Task: estimate the r2SCAN+rVV10 result for AuInZrTe3 (gold indium zirconium telluride) (space group P2_1/m).
Answer: 44 component of the elastic stiffness tensor in Voigt notation 23.5 GPa, 55 component of the elastic stiffness tensor in Voigt notation 16.5 GPa, 66 component of the elastic stiffness tensor in Voigt notation 22.8 GPa, 15 component of the elastic stiffness tensor in Voigt notation -2.4 GPa, 25 component of the elastic stiffness tensor in Voigt notation 0.6 GPa and 35 component of the elastic stiffness tensor in Voigt notation 15.1 GPa

Q: What does r2SCAN+U give for Na4CrO4 (sodium chromium oxide) (space group P-1)?
A: The 45 component of the elastic stiffness tensor in Voigt notation is 2.2 GPa, the 46 component of the elastic stiffness tensor in Voigt notation is -1.4 GPa and the 56 component of the elastic stiffness tensor in Voigt notation is 1.1 GPa.

Q: What does r2SCAN give for LaScPd2 intermetallic (space group P4/mmm)?
A: The 11 component of the elastic stiffness tensor in Voigt notation is 114 GPa, the 12 component of the elastic stiffness tensor in Voigt notation is 70.4 GPa, the 13 component of the elastic stiffness tensor in Voigt notation is 78.6 GPa, the 33 component of the elastic stiffness tensor in Voigt notation is 149 GPa, the 44 component of the elastic stiffness tensor in Voigt notation is 16.2 GPa and the 66 component of the elastic stiffness tensor in Voigt notation is 34.0 GPa.

Task: estimate the r2SCAN result for ScHf3C2Se2 (space group P3m1).
Answer: 11 component of the elastic stiffness tensor in Voigt notation 304 GPa, 12 component of the elastic stiffness tensor in Voigt notation 77.1 GPa, 13 component of the elastic stiffness tensor in Voigt notation 83.6 GPa, 33 component of the elastic stiffness tensor in Voigt notation 310 GPa, 44 component of the elastic stiffness tensor in Voigt notation 122 GPa and 14 component of the elastic stiffness tensor in Voigt notation 2.3 GPa

Q: What does r2SCAN give for Zr2VMnGe2 (space group P-4m2)?
A: The 11 component of the elastic stiffness tensor in Voigt notation is 181 GPa, the 12 component of the elastic stiffness tensor in Voigt notation is 121 GPa, the 13 component of the elastic stiffness tensor in Voigt notation is 65.6 GPa, the 33 component of the elastic stiffness tensor in Voigt notation is 263 GPa, the 44 component of the elastic stiffness tensor in Voigt notation is 80.0 GPa and the 66 component of the elastic stiffness tensor in Voigt notation is 132 GPa.

Task: estimate the r2SCAN result for Ca2Pt4P3 (calcium platinum phosphide) (space group I-4m2) (remark: elastically unstable).
Answer: 11 component of the elastic stiffness tensor in Voigt notation 197 GPa, 12 component of the elastic stiffness tensor in Voigt notation 90.0 GPa, 13 component of the elastic stiffness tensor in Voigt notation 108 GPa, 33 component of the elastic stiffness tensor in Voigt notation 231 GPa, 44 component of the elastic stiffness tensor in Voigt notation 37.6 GPa and 66 component of the elastic stiffness tensor in Voigt notation -1.5 GPa

Task: estimate the r2SCAN result for Zr2NiGe (zirconium nickel germanide) (space group P2_1/m).
Answer: 11 component of the elastic stiffness tensor in Voigt notation 260 GPa, 12 component of the elastic stiffness tensor in Voigt notation 90.7 GPa, 13 component of the elastic stiffness tensor in Voigt notation 80.7 GPa, 22 component of the elastic stiffness tensor in Voigt notation 216 GPa, 23 component of the elastic stiffness tensor in Voigt notation 134 GPa and 33 component of the elastic stiffness tensor in Voigt notation 183 GPa

Task: estimate the r2SCAN result for KReO4 (potassium rhenium oxide) (space group I4_1/a).
Answer: 11 component of the elastic stiffness tensor in Voigt notation 40.5 GPa, 12 component of the elastic stiffness tensor in Voigt notation 18.5 GPa, 13 component of the elastic stiffness tensor in Voigt notation 17.4 GPa, 33 component of the elastic stiffness tensor in Voigt notation 41.1 GPa, 44 component of the elastic stiffness tensor in Voigt notation 15.6 GPa and 66 component of the elastic stiffness tensor in Voigt notation 16.4 GPa

Q: What does r2SCAN+U give for alluaudite NaFe3(PO4)3?
A: The 46 component of the elastic stiffness tensor in Voigt notation is 2.8 GPa.

Task: estimate the r2SCAN+rVV10 result for cubic CsPbBr3.
Answer: 11 component of the elastic stiffness tensor in Voigt notation 54.8 GPa, 12 component of the elastic stiffness tensor in Voigt notation 6.8 GPa and 44 component of the elastic stiffness tensor in Voigt notation 4.8 GPa
In experiments on CsPbBr3 (Pm-3m), the C44 is 2.45 GPa (at 420 K, by inelastic neutron scattering, on a single crystal).

Task: estimate the r2SCAN result for MnCr2GeSe6 (space group R3).
Answer: 15 component of the elastic stiffness tensor in Voigt notation 1.5 GPa

Task: estimate the r2SCAN result for HoRu3B2 (holmium ruthenium boride) (space group P6/mmm).
Answer: 11 component of the elastic stiffness tensor in Voigt notation 379 GPa, 12 component of the elastic stiffness tensor in Voigt notation 194 GPa, 13 component of the elastic stiffness tensor in Voigt notation 148 GPa, 33 component of the elastic stiffness tensor in Voigt notation 423 GPa and 44 component of the elastic stiffness tensor in Voigt notation 123 GPa

Task: estimate the r2SCAN+U+rVV10 result for FeCl2 (space group C2/m).
Answer: 46 component of the elastic stiffness tensor in Voigt notation -1.2 GPa

Q: What does r2SCAN give for Ni3Pd3S8 (space group R-3m)?
A: The 11 component of the elastic stiffness tensor in Voigt notation is 155 GPa, the 12 component of the elastic stiffness tensor in Voigt notation is 92.0 GPa, the 13 component of the elastic stiffness tensor in Voigt notation is 93.8 GPa, the 33 component of the elastic stiffness tensor in Voigt notation is 168 GPa, the 44 component of the elastic stiffness tensor in Voigt notation is 28.6 GPa and the 14 component of the elastic stiffness tensor in Voigt notation is 2.3 GPa.

Task: estimate the r2SCAN result for CaYP7O20 (space group C2/c).
Answer: 46 component of the elastic stiffness tensor in Voigt notation 2.8 GPa

Q: What does r2SCAN give for Sr8Ca2La intermetallic (space group C2/m)?
A: The 44 component of the elastic stiffness tensor in Voigt notation is 12.2 GPa, the 55 component of the elastic stiffness tensor in Voigt notation is 4.5 GPa, the 66 component of the elastic stiffness tensor in Voigt notation is 13.4 GPa, the 15 component of the elastic stiffness tensor in Voigt notation is -3.5 GPa, the 25 component of the elastic stiffness tensor in Voigt notation is -0.2 GPa and the 35 component of the elastic stiffness tensor in Voigt notation is 3.6 GPa.